First-principles data

1. cesium lithium ruthenium hydride (Cs₂LiRuH₆) in P-3m1: r2SCAN meta-GGA magnetisation 0.068 T
2. intermetallic MnPd₁₄Ag in P4/mmm: r2SCAN meta-GGA magnetisation 0.41 T, spin polarisation at Fermi level -37 %
3. manganese indium oxide (Mn₃In₂O₈) in C2/m: r2SCAN+U magnetisation 0.24 T, spin polarisation at Fermi level 100 %
4. intermetallic Ni₃Pd in P6₃/mmc: r2SCAN meta-GGA magnetisation 0.64 T, spin polarisation at Fermi level -80 %; vs experiment: Ni0.75Pd0.25 (alloy, Fm-3m): saturation moment per atom 0.59 μB
5. Sc₃I₇Br in P3m1: r2SCAN+rVV10 magnetisation 0.030 T, spin polarisation at Fermi level 100 %
6. AgNiCrF6 in P-31c: r2SCAN+U magnetisation 0.095 T
7. Ba3Eu2MoO9 in C2/m: r2SCAN meta-GGA magnetisation 0.58 T
8. Ba₃CaCuSi₆O₁₇ in Ama2: r2SCAN+U magnetisation 0.028 T
9. sodium neptunium fluoride (NaNp₂F₈) in C2/m: r2SCAN meta-GGA magnetisation 0.59 T, spin polarisation at Fermi level 100 %
10. Sc6GaSb2 in P-62m: r2SCAN meta-GGA magnetisation 0.33 T, spin polarisation at Fermi level -53 %
11. intermetallic HfMnAl₂ in Cmcm: r2SCAN meta-GGA magnetisation 0.50 T, spin polarisation at Fermi level -11 %
12. intermetallic Ba₅Sr₄Ca₃ in P-1: r2SCAN meta-GGA magnetisation 0.009 T, spin polarisation at Fermi level -4 %